Simulation summary

Calculations on RbCuO₂(100) surface (space group C2/c, No. 15) (film thickness 15.9 Å) with DFT-HSE06 yield a computed direct band gap of 2.320 eV.
Calculations on the (010) surface of MgZn4O5 (space group Immm) (4.3 Å film) with HISS yield a computed direct band gap of 3.572 eV. Experimentally, Zn0.8Mg0.2O (alloy, Fm-3m) has a smallest direct gap of 4.73 eV (film, abstract says band gap).
With DFT-PBEsol, we obtain for a (001)-cut slab of CsHg₂GaSe₄ (thickness ≈ 9 Å, indices referred to the ordered cell) a computed direct band gap of 1.692 eV.
Calculations on the (100) surface of K3BiO4 (space group P-1) (12.1 Å film) with DFT (LDA) yield a computed direct band gap of 1.250 eV.
Calculations on MgBe₂Se₃(010) surface (space group Cc, No. 9) (film thickness 11.5 Å) with HSEsol yield a computed direct band gap of 3.722 eV.
Calculations on GaAlNP(110) surface (space group Pmc2₁, No. 26) (film thickness 6.1 Å) with DFT-HSE06 yield a computed direct band gap of 3.438 eV.
Calculations on CaBiO₂I(110) surface (space group Cmcm, No. 63) (film thickness 15.7 Å) with HSE12 yield a computed direct band gap of 4.319 eV.
Calculations on AuCoS2 (space group R-3m) with mTASK yield a computed direct band gap of 1.619 eV.
With HSE06+D3, we obtain for a sheet of TeSe2 (space group R-3m) (3 layers) a computed direct band gap of 1.005 eV.
Calculations on CsKPdH₂(110) surface (space group I4mm, No. 107) (film thickness 9.0 Å) with HSEsol yield a computed direct band gap of 2.076 eV.
Calculations on CsCaSbCl₆ (space group P312, No. 149) with DFT-HSE06 yield a computed direct band gap of 4.446 eV.
With DFT-HSE06, we obtain for Ba₂BiI (space group R-3m, No. 166) a computed direct band gap of 1.559 eV and a harmonic mean of the directional hole effective masses of 0.561 m₀.
Calculations on BaSbAsO₆ (space group P312, No. 149) with DFT-HSE06 yield a computed direct band gap of 5.205 eV.
With r²SCAN+D3(BJ), we obtain for a free-standing 2D crystal of Ac₂SiBr₂ (space group P-3m1, No. 164) (3L) a computed direct band gap of 0.677 eV.
With HSE12, we obtain for a (100)-cut slab of KNa₂VO₄ (thickness ≈ 14 Å, indices referred to the ordered cell) a computed direct band gap of 5.504 eV.
With DFT-PBEsol, we obtain for Y₂PtTe(11-20) surface (space group R-3m, No. 166) (film thickness 6.1 Å) (remark: doubtful: the gap is so narrow that the bands may be crossed or inverted) a computed direct band gap of 0.054 eV.
With GW (G0W0@r²SCAN), we obtain for the (110) surface of B4CO4 (space group I-4) (12.1 Å film) a computed direct band gap of 7.678 eV.
Calculations on a free-standing 2D crystal of gallium monotelluride (space group R-3m, No. 166) (2L) with rVV10 yield a computed direct band gap of 0.815 eV. In experiments on GaTe (P63/mmc), the smallest direct gap is 1.45 eV (film, optical transmission).
Calculations on the (110) surface of RaF2 (space group Fm-3m) (11.2 Å film) with HSEsol yield a computed direct band gap of 6.871 eV.
Calculations on the (11-20) surface of LiBa2CuP2 (space group P-6m2) (4.3 Å film) with DFT-HSE06 yield a computed direct band gap of 1.028 eV.
Calculations on Al₅NAs₄(010) surface (space group Cm, No. 8) (film thickness 3.8 Å) with vdW-DF3-opt2 yield a computed direct band gap of 2.057 eV.
With DFT-HSE06, we obtain for Cu₂SiTe₃ (space group Cc, No. 9) a computed direct band gap of 1.003 eV.
Calculations on a free-standing 2D crystal of Po₂Bi₂S (space group R-3m, No. 166) (1 monolayer) with HSE06+D3 yield a computed direct band gap of 1.279 eV and a harmonic mean of the directional hole effective masses of 0.289 m₀.
With DFT-HSE06, we obtain for potassium nitrite(010) surface (space group P2₁/c, No. 14) (film thickness 9.5 Å) a computed direct band gap of 4.327 eV.